crystal	symmetry	case	method	result	experiment
Sc<sub>3</sub>HfNb<sub>2</sub>P<sub>6</sub> (scandium hafnium niobium phosphide)	C2/m	-	r²SCAN	crystallographic density D<sub>x</sub> 5.389 g/cm3; average nearest-neighbor distance 2.555 Å; cell length a 6.303 Å; b lattice parameter 11.03 Å; unit-cell edge length c 6.435 Å; ∠(a, c) of the conventional cell 109.3 degrees	-
NbZrGe<sub>2</sub>As<sub>2</sub>	P4mm	-	PBEsol	crystallographic density D<sub>x</sub> 7.591 g/cm3; average nearest-neighbor distance 2.677 Å; cell length a 3.597 Å; unit-cell edge length c 8.103 Å; average of the 9 shortest interatomic distances from the Nb site 2.743 Å	-
HfWN (hafnium tungsten nitride)	P31m	-	r²SCAN	crystallographic density D<sub>x</sub> 15.48 g/cm3; average nearest-neighbor distance 2.133 Å; cell length a 5.299 Å; unit-cell edge length c 4.981 Å; average of the 3 shortest interatomic distances from the Hf site 2.226 Å	-
Na<sub>2</sub>YScSe<sub>3</sub>S	Pm	-	r²SCAN	crystallographic density D<sub>x</sub> 3.951 g/cm3; average nearest-neighbor distance 2.769 Å; cell length a 6.917 Å; b lattice parameter 3.992 Å; unit-cell edge length c 7.221 Å; ∠(a, c) of the conventional cell 108.9 degrees	-
ZrTiPSe<sub>2</sub>	P2/m	-	r2SCAN+D3(BJ)	crystallographic density D<sub>x</sub> 5.271 g/cm3; average nearest-neighbor distance 2.567 Å; cell length a 6.292 Å; b lattice parameter 3.631 Å; unit-cell edge length c 9.288 Å; ∠(a, c) of the conventional cell 103.1 degrees	-
intermetallic MoCu<sub>4</sub>Al<sub>3</sub>	P4/mmm	-	r²SCAN	crystallographic density D<sub>x</sub> 6.840 g/cm3; average nearest-neighbor distance 2.555 Å; cell length a 3.965 Å; unit-cell edge length c 6.655 Å; average of the 8 shortest interatomic distances from the Cu site 2.590 Å	-
BaAsPN<sub>4</sub>	Cc	-	r²SCAN	crystallographic density D<sub>x</sub> 4.934 g/cm3; average nearest-neighbor distance 1.831 Å; cell length a 7.380 Å; b lattice parameter 12.64 Å; unit-cell edge length c 5.499 Å; ∠(a, c) of the conventional cell 128.2 degrees	-
Cs<sub>2</sub>TiF<sub>6</sub> (cesium hexafluorotitanate(IV))	P-3m1	-	r²SCAN	crystallographic density D<sub>x</sub> 4.277 g/cm3; average nearest-neighbor distance 2.159 Å; cell length a 6.206 Å; unit-cell edge length c 4.979 Å; average of the 6 shortest interatomic distances from the Ti site 1.878 Å	density 4.1 g/cm³, a = 6.213, c = 5.004 Å (295 K, X-ray diffraction)
Ga<sub>4</sub>AlPSb<sub>4</sub>	R3m	-	r²SCAN	crystallographic density D<sub>x</sub> 5.025 g/cm3; average nearest-neighbor distance 2.566 Å; cell length a 4.254 Å; unit-cell edge length c 52.12 Å; average of the 4 shortest interatomic distances from the P site 2.498 Å	-
intermetallic AlNiCu<sub>4</sub>	P4/mmm	-	r²SCAN	crystallographic density D<sub>x</sub> 8.044 g/cm3; average nearest-neighbor distance 2.465 Å; cell length a 2.890 Å; unit-cell edge length c 8.400 Å; average of the 12 shortest interatomic distances from the Al site 2.639 Å	-
intermetallic TaRhIrAl	Pmmm	-	PBEsol	crystallographic density D<sub>x</sub> 14.15 g/cm3; average nearest-neighbor distance 2.694 Å; cell length a 3.573 Å; b lattice parameter 4.032 Å; unit-cell edge length c 4.099 Å; average of the 12 shortest interatomic distances from the Rh site 2.762 Å	-
intermetallic PdIn<sub>2</sub>	I4/mcm	-	PBEsol	crystallographic density D<sub>x</sub> 9.293 g/cm3; average nearest-neighbor distance 2.814 Å; cell length a 6.538 Å; unit-cell edge length c 5.619 Å; average of the 10 shortest interatomic distances from the Pd site 2.815 Å	-
ZnHg<sub>3</sub>S<sub>3</sub>Se	R3m	-	PBEsol	crystallographic density D<sub>x</sub> 7.083 g/cm3; average nearest-neighbor distance 2.471 Å; cell length a 4.098 Å; unit-cell edge length c 40.73 Å; average of the 4 shortest interatomic distances from the Zn site 2.411 Å	-
Cs<sub>2</sub>Mg<sub>2</sub>PAs	P4mm	-	r²SCAN	crystallographic density D<sub>x</sub> 3.858 g/cm3; average nearest-neighbor distance 2.991 Å; cell length a 4.574 Å; unit-cell edge length c 8.647 Å; average of the 13 shortest interatomic distances from the Cs site 3.879 Å	-
Ag<sub>2</sub>HgSnS<sub>2</sub>Te<sub>2</sub>	C2	-	r²SCAN	crystallographic density D<sub>x</sub> 6.145 g/cm3; average nearest-neighbor distance 2.575 Å; cell length a 13.77 Å; b lattice parameter 6.082 Å; unit-cell edge length c 6.088 Å; ∠(a, c) of the conventional cell 115.1 degrees	-
CuHg2GaTe2S2	P1	-	r²SCAN	crystallographic density D<sub>x</sub> 6.757 g/cm3; average nearest-neighbor distance 2.444 Å; cell length a 5.988 Å; b lattice parameter 6.000 Å; unit-cell edge length c 7.124 Å; average distance from Te to its 4 nearest neighbors 2.719 Å	-
intermetallic Hf<sub>2</sub>MoRu	P4/mmm	-	r²SCAN	crystallographic density D<sub>x</sub> 13.26 g/cm3; average nearest-neighbor distance 2.825 Å; cell length a 4.631 Å; unit-cell edge length c 3.236 Å; average of the 8 shortest interatomic distances from the Hf site 2.825 Å	-
K3AuSe2	R-3c	-	r²SCAN	crystallographic density D<sub>x</sub> 3.747 g/cm3; average nearest-neighbor distance 2.873 Å; cell length a 8.922 Å; unit-cell edge length c 18.21 Å; average of the 6 shortest interatomic distances from the K site 3.395 Å	a = 8.903, c = 18.09 Å (diffraction)
intermetallic EuTi<sub>2</sub>Ir<sub>2</sub>	I4/mmm	-	PBEsol	crystallographic density D<sub>x</sub> 10.94 g/cm3; average nearest-neighbor distance 2.673 Å; cell length a 4.214 Å; unit-cell edge length c 10.80 Å; average of the 16 shortest interatomic distances from the Eu site 3.340 Å	-
Rb2Na4Ag2S3O	Pm	-	r²SCAN	crystallographic density D<sub>x</sub> 3.093 g/cm3; ∠(a, c) of the conventional cell 91.83 degrees; average distance from S to its 4 nearest neighbors 2.606 Å	-
zinc-blende InSb	F-43m	-2% uniaxial strain along [110]	r²SCAN	crystallographic density D<sub>x</sub> 5.626 g/cm3; average nearest-neighbor distance 2.825 Å; shortest In–neighbor distance in the first coordination shell 2.825 Å; maximum distance from In to its first-shell neighbors 2.837 Å; avg. transverse strain ε<sub>T</sub> 0.577 %	unstrained InSb (F-43m): density 5.76 g/cm³ (solid at its melting point)
Ga<sub>3</sub>AlP<sub>4</sub> (gallium aluminum phosphide)	P-4m2	-	r²SCAN	crystallographic density D<sub>x</sub> 3.675 g/cm3; average nearest-neighbor distance 2.363 Å; cell length a 3.861 Å; unit-cell edge length c 10.91 Å; average of the 4 shortest interatomic distances from the P site 2.364 Å	-
Ba<sub>2</sub>Sr<sub>2</sub>Li<sub>3</sub>AgAs<sub>4</sub>	Imm2	-	PBEsol	crystallographic density D<sub>x</sub> 4.892 g/cm3; average nearest-neighbor distance 2.827 Å; cell length a 4.521 Å; b lattice parameter 16.89 Å; unit-cell edge length c 7.808 Å; average distance from Ba to its 12 nearest neighbors 3.369 Å	-
Mn<sub>3</sub>CuN (manganese copper nitride)	P-4m2	-	PBEsol	crystallographic density D<sub>x</sub> 7.654 g/cm3; average nearest-neighbor distance 2.011 Å; cell length a 3.774 Å; unit-cell edge length c 3.693 Å; average of the 12 shortest interatomic distances from the Cu site 2.650 Å	-
Ba<sub>3</sub>BeN<sub>2</sub>Se	P4/mmm	-	HSE06	crystallographic density D<sub>x</sub> 4.911 g/cm3; average nearest-neighbor distance 2.404 Å; cell length a 4.290 Å; unit-cell edge length c 9.700 Å; average of the 6 shortest interatomic distances from the Se site 3.059 Å	-
ScInGaAl3P6	P3	-	r²SCAN	crystallographic density D<sub>x</sub> 3.088 g/cm3; average nearest-neighbor distance 2.394 Å; cell length a 6.876 Å; unit-cell edge length c 6.517 Å; average distance from In to its 4 nearest neighbors 2.532 Å; average distance from Sc to its 4 nearest neighbors 2.540 Å	-
intermetallic ScFe<sub>2</sub>In	Fm-3m	-	PBEsol	crystallographic density D<sub>x</sub> 7.446 g/cm3; average nearest-neighbor distance 2.699 Å; cell length a 6.233 Å; average of the 8 shortest interatomic distances from the Sc site 2.699 Å	-
CsLiS (cesium lithium sulfide)	P4/nmm	-	PBEsol	crystallographic density D<sub>x</sub> 3.797 g/cm3; average nearest-neighbor distance 2.827 Å; cell length a 4.416 Å; unit-cell edge length c 7.710 Å; average of the 4 shortest interatomic distances from the Li site 2.535 Å	-
Mg2AuN	R-3m	-	r²SCAN	crystallographic density D<sub>x</sub> 7.487 g/cm3; average nearest-neighbor distance 2.307 Å; cell length a 3.192 Å; unit-cell edge length c 19.58 Å; average of the 3 shortest interatomic distances from the Mg site 2.111 Å	-
ZrMoSe<sub>4</sub> (zirconium molybdenum selenide)	P-6m2	-	r2SCAN+rVV10	crystallographic density D<sub>x</sub> 6.059 g/cm3; average nearest-neighbor distance 2.617 Å; cell length a 3.499 Å; unit-cell edge length c 13.00 Å; average of the 6 shortest interatomic distances from the Zr site 2.660 Å	-
MnCo2AuN	P4/mmm	-	r²SCAN	crystallographic density D<sub>x</sub> 10.91 g/cm3; average nearest-neighbor distance 2.090 Å; cell length a 3.836 Å; unit-cell edge length c 3.969 Å; average of the 12 shortest interatomic distances from the Au site 2.744 Å	-
γ′-tetracobalt nitride	-	under biaxial strain of +0.8% in the (001) plane	r²SCAN	crystallographic density D<sub>x</sub> 8.069 g/cm3; average nearest-neighbor distance 2.009 Å; shortest Co–neighbor distance in the first coordination shell 1.843 Å; maximum distance from Co to its first-shell neighbors 2.640 Å; ε<sub>zz</sub> (z normal to the (001) plane) -0.483 %	-